Calculated properties

GLLB-SC predicts that rutile SnO₂ (P = 4 GPa) has a calculated bandgap energy of 3.3 eV. As measured, SnO2 (P42/mnm) at ambient pressure has a band gap of 3.6 eV (300 K, optical).